First-principles data

compound, space group, method, mean atomic volume [Å³ per atom], observed
BaV8O20, P2, r²SCAN+U, 15.7, -
Li3VS4, Pmn21, r²SCAN, 20.7, -
KAgF5, P21, r²SCAN, 14.9, -
AgRhP2S6, P-31c, r²SCAN+rVV10, 20.0, -
CaSO4, P4/nbm, PBE, 12.1, CaSO4 (Cmcm): volume = 12.73 Å³/atom (diffraction)
GdRh5H3, P-6m2, r²SCAN, 11.9, -
EuYbPCl, P-3m1, r²SCAN, 25.7, -
YAuGe, P63mc, r²SCAN, 20.9, volume = 20.52 Å³/atom (diffraction)